Computed values

alunite (KAl$_{3}$(SO$_{4}$)$_{2}$(OH)$_{6}$) by rev-vdW-DF2 => lattice constant a 7.023 Å, lattice constant c 17.164 Å [measured: a = 6.982, c = 17.32 Å (alunite)]
LaVO$_{4}$ (P2$_{1}$/c) by PBE+U => lattice constant a 6.770 Å, lattice constant b 7.342 Å, lattice constant c 8.455 Å, cell angle β 125.52 degrees [measured: b = 7.281, c = 6.722 Å (monoclinic (monazite type), powder, P21/n setting, XRD reference data, on the paper's own axes)]
Ba$_{2}$GdInTe$_{5}$ (Cmc2$_{1}$) by PBE0 => lattice constant a 4.566 Å, lattice constant b 20.576 Å, lattice constant c 14.237 Å [measured: a = 4.501, b = 20.064, c = 14.078 Å (153 K, diffraction, on the paper's own axes)]
PrB$_{6}$ (Pm$\bar{3}$m) by PBE+D3 => lattice constant a 4.116 Å [measured: a = 4.13 Å (cubic, X-ray diffraction)]
fluorite-type AuGa$_{2}$ by DFT-r2SCAN => lattice constant a 6.099 Å [measured: a = 6.076 Å]
rocksalt SrSe (Fm$\bar{3}$m) by DFT-HSE06 => lattice constant a 6.276 Å [measured: a = 6.23 Å (cF8)]
K3SmAs2S8 (#15) by r2SCAN+D3 => lattice constant a 10.348 Å, lattice constant b 18.595 Å, lattice constant c 8.740 Å, cell angle β 116.44 degrees
ScAg2 (I4/mmm) by DFT-PBE => lattice constant a 3.566 Å, lattice constant c 8.974 Å [measured: a = 3.519, c = 8.992 Å (MoSi2 type)]